First-principles data

Experimentally, Nb1 Ni1 (phase not stated) has a formation enthalpy of -45.2 kJ/mol, or -0.234 eV/atom. Calculations on Nb1 Ni1 (P4/mmm) with RPA@r²SCAN yield a formation energy of -0.14 eV/atom.
With HSE06, we obtain for Au1 C2 Cs1 (P4/mmm) a formation energy of 0.14 eV/atom.
Calculations on Ba1 Ni2 Pt3 (P6/mmm) with rev-vdW-DF2 (remark: doubtful: it includes the strain energy of another functional's geometry) yield a formation energy of -0.44 eV/atom.
With OFR2, we obtain for Sc1 Se1 (P63/mmc) a formation energy of -1.72 eV/atom.
With PBEsol, we obtain for Cd1 Pb1 S1 Se1 (C2/m) a formation energy of -0.52 eV/atom.
With PBEsol, we obtain for Be1 Cd1 S4 Zn2 (Amm2) a formation energy of -0.78 eV/atom.
Calculations on Ca3AlO (Pm-3m) with SevenNet-0 (machine-learned potential) yield a formation energy of -1.33 eV/atom.
With MACE-MPA-0 (machine-learned potential), we obtain for ordered AlAs0.5Sb0.5 (I-42d) a formation energy of -0.30 eV/atom.
Calculations on C2 Ga1 Se1 Ti4 (P-6m2) with LDA yield a formation energy of -1.04 eV/atom.
With PET-MAD-S 1.6 (machine-learned potential), we obtain for Cl6 Cs2 Ge1 Mg1 (Fm-3m) a formation energy of -1.88 eV/atom.
With HSE06, we obtain for N1 Sn1 Y1 Zn2 (P4/mmm) (remark: doubtful: it includes the strain energy of another functional's geometry) a formation energy of -0.34 eV/atom.
With r²SCAN+D3(BJ)-ATM, we obtain for ordered YInSe0.5S2.5 (Cm) a formation energy of -1.57 eV/atom.
With PBEsol, we obtain for Al2 Po4 Sr1 (I422) a formation energy of -0.55 eV/atom.
Calculations on I4 Li2 Mg1 (C2/m) with r2SCAN yield a formation energy of -1.42 eV/atom.
Calculations on La2AuSi (Pmmm) with r2SCAN yield a formation energy of -0.73 eV/atom.
Calculations on Si1 Ti1 W1 (Pmmn) with SCAN yield a formation energy of -0.47 eV/atom.
With LDA, we obtain for Mo1 Ru1 V2 (Fm-3m) a formation energy of -0.25 eV/atom.
In experiments on VSi2 (P6422), the formation enthalpy is -0.3883 eV/atom (powder, high-temperature calorimetry). With RPA@r²SCAN, we obtain for hexagonal VSi2 a formation energy of -0.40 eV/atom.
With SOGGA11, we obtain for Gd3 O12 Sc3 Te1 (R3) (remark: doubtful: it relaxed to a cell whose proportions differ from the given one's by over 8%) a formation energy of -2.65 eV/atom.
Calculations on Ga4 La1 Mg2 Ni4 Y1 (C2/m) with r²SCAN+rVV10 yield a formation energy of -0.49 eV/atom.
With HSE06, we obtain for Ga2 In1 Sb3 (I-4m2) (remark: doubtful: it includes the strain energy of another functional's geometry) a formation energy of -0.23 eV/atom.
Calculations on ordered MgS0.25Se0.5Te0.25 (P-4m2) with mBEEF yield a formation energy of -1.35 eV/atom.
With PET-MAD-S 1.6 (machine-learned potential), we obtain for Al1 Ca3 Mg2 (P4/mmm) a formation energy of -0.12 eV/atom.
Calculations on Pb1 S2 Se2 Sn3 (Cmmm) with PET-OMat-S (machine-learned potential) yield a formation energy of -0.44 eV/atom.